r²SCAN predicts that Pd substituting for Au in NiAu3As8 in R-3 (8.33% Pd) has a density of states within about 0.4 eV of the Fermi level of 0.394 states/eV per atom. HSE gives In on the Al site (InAl) (next to 4 Sb) in GaAl2PSb2 in P3m1 (site fraction 1/18) (remark: doubtful: it includes the strain energy of another functional's geometry) a substitution energy of 0.43 eV. BEEF-vdW gives the neutral Ir vacancy (VIr) (next to 3 Ca and 6 Sn) in CaIrSn in P31m (simulation box of 27 atoms) a density of states within about 0.4 eV of the Fermi level of 0.575 states/eV per atom. DD-r²SCANH predicts that La2CoAlO6 in R-3 has a calculated gap between filled and empty levels of 4.436 eV. HSE predicts that a neutral Al vacancy in Zr3NiAuCuAl3 in P3 (27-atom cell) has a density of states within about 0.4 eV of the Fermi level of 0.440 states/eV per atom. GGA-PBEsol predicts that B on the O site (BO) in La3BiO in R-3m (site fraction 1/7) has a substitution energy of 5.99 eV. Experiment gives SrPtAs (P63/mmc) a band gap of 0 eV (a metal, no gap). HSE predicts that SrPtAs in I41md has a calculated band gap of 0.00 eV. HSE06@PBE gives Zn3S2Se in P3m1 a calculated band gap of 2.62 eV.